[PET-OMat-S (machine-learned potential)] SrLaBi [I4/mmm]: elastic constant C44 = 21.21 GPa, Poisson's ratio (Hill average) = 0.232, longitudinal speed of sound in a polycrystal = 2.953 km/s, transverse speed of sound in a polycrystal = 1.745 km/s, elastic Debye temperature = 172.5 K
[PET-OMat-S (machine-learned potential)] LaRuSi [P4/nmm], Fe substituting for Ru (Fe_{Ru}), on 1 of 8 sublattice sites: substitution energy = 0.7 eV
[DFT (r2SCAN)] Ti4CN3 (11-20) [R-3m], film 4.5 angstroms in thickness: mean distance to the nearest neighbour = 2.059 Å, distance between the film's outermost nuclei = 3.148 Å, shortest distance between two atoms = 2.020 Å
[DFT-PBEsol] W3Te4S2, isolated sheet: ionization energy = 4.9 eV
[DFT-PBEsol] thortveitite-type indium digermanate: volume = 13 Å³/atom; vs experiment: volume = 12.73 Å³/atom (300 K, diffraction)
[HSE06@PBE] monoclinic zirconium oxide (010), film 7.9 angstroms in thickness: calculated smallest direct gap = 3.579 eV; vs experiment: bulk ZrO2 (monoclinic, P21/c): smallest direct gap = 5.3 eV (electron energy loss spectroscopy)
[DFT-PBE] TaMo2N3 [Pmm2], Nb substituting for Ta (Nb_{Ta}), 12.5% Nb doping: density of states within about 0.4 eV of the Fermi level = 0.444 states/eV per atom
[DFT (r2SCAN)] Ta2Mo2O11 [R-3m] (remark: doubtful: it includes the strain energy of another functional's geometry): formation energy = -2.6 eV/atom